First-principles data

Formula	Symmetry	System	Theory	Remark	Result	experiment
Bi3SbS4Br4	Pm	-	r²SCAN+D3(BJ)	doubtful: it includes the strain energy of another functional's geometry	formation energy from the elements -0.7 eV atom⁻¹	-
IrPtO₄	P4̄2₁m, No. 113	(100) slab, 6.9 Å film	PBEsol	-	E_vac − EF 6.8 eV	-
BN	Fmm2, No. 42	2D form, 5 layers	HSE06@PBE	-	computed band-gap energy 5.7 eV	BN (hexagonal, P63/mmc): band gap 5.9 eV (monolayer, 298 K, approximate value)
TiGaSb	Fdd2, No. 43	(100) slab, 3.9 Å film	LDA	-	surface formation energy 1.4 J/m²	-
arsenopyrite-type RuSbS	-	(001) slab, 5.7 Å film	PBEsol	-	E_vac − EF 4.7 eV	-
normal spinel Mg₂SnO₄	-	-	MACE-MPA-0 (machine-learned potential)	-	volume 12 Å³ per atom	-
Bi₂TeSe	R3̄m, No. 166	(112̄0) slab, 9.4 Å film	PET-OMat-S (machine-learned potential)	-	surface formation energy 0.2 J/m²	-
wurtzite SiC	-	neutral silicon antisite on the carbon site (Si_C), under +1.5% of biaxial strain in the (0001) plane, 36-atom cell, C-rich	r²SCAN	doubtful: it includes the strain energy of another functional's geometry	ΔEf 4.5 eV	-
GdFe₂Sb₂	I4/mmm, No. 139	-	PBE	-	unit-cell edge length a 3.921 Å; c-axis length 13.74 Å; volumetric mass density 8.057 g cm⁻³; mean nearest-neighbour (NN) spacing 2.755 Å; shortest interatomic contact 2.633 Å	-
Pb₅S₃SeTe	R3m, No. 160	(112̄0) slab, 8.6 Å film	HSEsol	-	ionization potential (IP) 5.0 eV	-
Mg₃ZnO₄	Cmmm, No. 65	neutral zinc vacancy (V_Zn), 32-atom cell	B3LYP	-	computed gap between the highest occupied and lowest unoccupied levels 0.000 eV; total magnetic moment per cell 2 μB; maximum site-projected spin moment 0.236 μB	-
GaAlSb2	P3m1	neutral Ga vacancy (site 2 of 3), 36-atom cell	PBEsol	-	average outward relaxation of the first-neighbor shell around the defect -0.362 Å; greatest distance moved by any host atom 0.400 Å	-
Ge3C	P63mc	neutral Ge-on-C antisite, 32-atom cell	PBE	-	DOS near EF (about ±0.4 eV) 0.131 states/eV per atom	-
Pt2CdSn	P-6m2	(11-20) surface, 8.3 Å film	r²SCAN	-	E_vac − EF 4.6 eV	-
Si4CGe3	Amm2	neutral Ge vacancy (site 2 of 2), 32-atom cell, from the pure elements	PET-MAD-S 1.6 (machine-learned potential)	-	ΔEf 1.4 eV	-
Fe₂CoNi	P4/mmm, No. 123	neutral iron vacancy (V_Fe), 32-atom cell	PBEsol	-	DOS near EF (about ±0.4 eV) 0.915 states/eV per atom; spin polarization P close to the Fermi level -60.85 %; total magnetic moment per cell 59.19 μB; maximum site-projected spin moment 2.701 μB	-
BaNCSI	P21/m	-	revPBE	-	harmonic mean of the directional hole effective masses 0.956 mₑ	-
Ta2W4C3N3	Cm	-	PET-OMat-S (machine-learned potential)	-	volume 11 Å³ per atom	-
Mg₃CdH₂F₆	C2/m, No. 12	-	PBEsol	-	volume 12 Å³ per atom	-
Co₃PtPd₈Ni₄	R3m, No. 160	-	EAM (force field)	-	volume 13 Å³ per atom	-
SnGe₃I₈	R3̄m, No. 166	2D form, 2 layers	PBE0@PBE	-	computed Eg (direct) 3.426 eV	-
SnGeSe₄	P2/m, No. 10	-	optB88-vdW	-	DOS near EF (about ±0.4 eV) 0.285 states/eV per atom	-
TiN	-	(110) film, about 9 Å thick, with Cr for the outermost Ti	PBE	doubtful	maximum site-projected spin moment 1.403 μB	-
cubic Mg₂Sn	-	(111) slab, 15.6 Å film	r²SCAN	-	computed Eg (direct) 1.327 eV	bulk Mg2Sn (Fm-3m): smallest direct gap 1.2 eV
alpha-Ga₄GeO₈	C2/m, No. 12	-	r²SCAN	-	unit-cell edge length a 12.24 Å; lattice constant b 3.013 Å; c-axis length 9.421 Å	a = 12.169, b = 3.005, c = 9.414 Å (diffraction, on the paper's own axes)
AlCu	R3̄m, No. 166	(112̄0) slab, 9.6 Å film	PBEsol	-	E_vac − EF 4.4 eV	-
VHfTaSe₆	R3, No. 146	2D form, 1 layer	PBE+D3(BJ)	doubtful	net spin moment 0.2 Bohr magnetons per atom	-
Ga₂Al₂PAs₃	P4̄m2, No. 115	lead-on-gallium substitution (Pb_Ga), under +0.5% of biaxial strain in the (001) plane (on the ordered crystal's own axes), 1 in 8	r²SCAN	-	computed largest spacing between adjacent energy levels near the Fermi level 0.777 eV; computed gap between the highest occupied and lowest unoccupied levels 0.000 eV	-
CoNiSi4	R-3m	(11-20) surface, 3.8 Å film	WC	-	computed band-gap energy 0.0 eV	-
Mo₃Se₂S₄	P1, No. 1	-	LDA	-	formation energy from the elements -1.0 eV atom⁻¹	-
LaAuIn	P-62m	Cu substituting for Au (next to 6 In and 3 La), 1 in 9	PBEsol	-	DOS near EF (about ±0.4 eV) 0.563 states/eV per atom	-
NiSnAs₂	R3m, No. 160	(112̄0) slab, 6.0 Å film	PET-OMat-S (machine-learned potential)	-	surface formation energy 0.5 J/m²	-